Computed values

Within r2SCAN, H6KLuMg (P3m1, No. 156) is found to have a cell volume per atom of 10.3 Å3/atom.

Ni4AuCuSn2 (R-3m) (-3.6% biaxial strain in the (10-10) plane) was studied in BLYP, where its cell volume per atom equals 15.0 Å3/atom.

cadmium sulphate (F-43m, No. 216) (pressurized to 1.5 GPa) was studied in r2SCAN+rVV10, where its cell volume per atom equals 23.2 Å3/atom. As measured, CdSO4 (Pmn21) at ambient pressure has a volume of 12.12 Å³/atom (diffraction).

ordered Sn0.25Si0.75 (P3m1, No. 156) (pressurized to 3 GPa) was studied in PBE, where its cell volume per atom equals 23.1 Å3/atom.

Within PET-OMat-S (machine-learned potential), Mo2P4TaW (Pmm2, No. 25) (biaxial ε∥ = -0.8%, (001) plane) is found to have a cell volume per atom of 14.8 Å3/atom.

rock-salt yttrium monoselenide (Fm-3m, No. 225) was studied in SevenNet-l3i5 (machine-learned potential), where its cell volume per atom equals 24.2 Å3/atom. When it is measured, the volume is 23.19 Å³/atom (diffraction).

Within PBE+U, VRh3O6 (Cmmm) is found to have a cell volume per atom of 11.0 Å3/atom.

Within PW91, AgLiMg2 (Fm-3m, No. 225) (uniaxial strain ε = +1.5% along [111]) is found to have a cell volume per atom of 18.8 Å3/atom.

rhombohedral Sb (R-3m) was studied in r2SCAN, where its cell volume per atom equals 31.6 Å3/atom. As measured, Sb (R-3m) has a volume of 30.20 Å³/atom (diffraction).

Within PBE, ordered InSb0.25As0.75 (P-43m, No. 215) is found to have a cell volume per atom of 31.3 Å3/atom.

ordered W0.25Mo0.75S2 (Pmm2, No. 25) (biaxial ε∥ = +1.6%, (001) plane) was studied in PBE+D3(BJ), where its cell volume per atom equals 17.8 Å3/atom.

Within vdW-DF-cx, platinum dioxide (Fm-3m, No. 225) is found to have a cell volume per atom of 10.4 Å3/atom.

alpha-sodium aluminum hydride (biaxial ε∥ = -3%, (001) plane) was studied in PBE, where its cell volume per atom equals 11.1 Å3/atom. As measured, unstrained NaAlH4 (I41/a) has a volume of 11.92 Å³/atom (diffraction).

2Ha-tantalum diselenide was studied in r2SCAN+D3(BJ), where its cell volume per atom equals 22.3 Å3/atom. Experiment gives it a volume of 21.58 Å³/atom (diffraction).

Within PBE, Al4InN6Sc (Cm, No. 8) (biaxial ε∥ = -1.5%, (001) plane) is found to have a cell volume per atom of 11.7 Å3/atom.

Within SevenNet-0 (machine-learned potential), ordered Sn0.75Ge0.25O2 (Cmmm, No. 65) is found to have a cell volume per atom of 11.8 Å3/atom.